compound & symmetry & theory & remark & result & measured \\
\hline
KMnAs & P4/nmm & r²SCAN & - & Néel temperature T_N 320 K; maximum magnon velocity 33 km s⁻¹ & - \\
Fe2O2(TeO3) & P21/c & r²SCAN & - & Néel temperature T_N 328 K; maximum magnon velocity 19 km s⁻¹ & - \\
iron(III) oxyfluoride & P21/c & r²SCAN & - & Néel temperature T_N 563 K; smallest spin wave velocity 9.7 km s⁻¹ & FeOF (rutile, P42/mnm): Néel temperature = 315 K (approximate, Mössbauer) \\
HfCoIn & Cmcm & r²SCAN & - & Néel temperature T_N 292 K; maximum magnon velocity 98 km s⁻¹ & - \\
VMnAl & P4/nmm & r²SCAN & The state that began with all its spins parallel has lost its moments, and lies 29 meV per spin above this order in r2SCAN, which is far less than parallel spins do in the model. So its spins don't follow the model, and none of these values can be relied on & Néel temperature T_N 1570 K; T_MFA 2320 K; Weiss temperature -2930 K; magnon bandwidth W 758 meV; maximum magnon velocity 130 km s⁻¹; smallest spin wave velocity 89 km s⁻¹ & - \\
EuAg2GeSe4 & I222 & r²SCAN+U & - & Néel temperature T_N 6.6 K; T_MFA 8.7 K; Weiss temperature -8.9 K; magnon bandwidth W 0.66 meV; maximum magnon velocity 0.39 km s⁻¹ & - \\
C12H9ClMnN8 & P-1 & r²SCAN & - & Néel temperature T_N 5.3 K; T_MFA 126 K; Weiss temperature -108 K; magnon bandwidth W 7.1 meV; maximum magnon velocity 3.9 km s⁻¹ & - \\
V5Al & Cmmm & r²SCAN & The state that began with all its spins parallel has lost its moments, and lies 52 meV per spin above this order in r2SCAN, which is far less than parallel spins do in the model. So its spins don't follow the model, and none of these values can be relied on & Néel temperature T_N 801 K; T_MFA 1050 K; Weiss temperature -562 K; magnon bandwidth W 757 meV; maximum magnon velocity 140 km s⁻¹ & - \\
Ca2FeIr3Si4 & P-4m2 & r²SCAN & - & Néel temperature T_N 177 K; T_MFA 259 K; Weiss temperature -206 K; magnon bandwidth W 161 meV; maximum magnon velocity 54 km s⁻¹ & - \\
Li3OsO4 & P2/c & r²SCAN & - & Néel temperature T_N 41 K; T_MFA 104 K; Weiss temperature -183 K; magnon bandwidth W 19 meV; maximum magnon velocity 6.3 km s⁻¹; smallest spin wave velocity 4.5 km s⁻¹ & - \\
Ga2CrS4 & P-1 & r²SCAN & - & Néel temperature T_N 46 K; T_MFA 87 K; Weiss temperature -87 K; magnon bandwidth W 15 meV; maximum magnon velocity 7.1 km s⁻¹; smallest spin wave velocity 0.48 km s⁻¹ & - \\
sodium nickel trifluoride & Cmcm & r²SCAN+U & - & Néel temperature T_N 15 K & Néel temperature = 22 K \\
norrishite (KLiMn2Si4O12) & - & r²SCAN+U & - & Néel temperature T_N 7.1 K & - \\
NbMnAs & Pnma & r²SCAN & - & Néel temperature T_N 506 K; Weiss temperature 252 K & - \\
Sc2Mn2C3 & C2/m & r²SCAN & - & Néel temperature T_N 509 K; T_MFA 791 K; Weiss temperature 154 K; magnon bandwidth W 342 meV; maximum magnon velocity 50 km s⁻¹; smallest spin wave velocity 28 km s⁻¹ & - \\
SrFe2Ga9 & P6/mmm & r²SCAN & - & Néel temperature T_N 154 K; T_MFA 289 K; Weiss temperature -46 K; magnon bandwidth W 265 meV; maximum magnon velocity 100 km s⁻¹ & - \\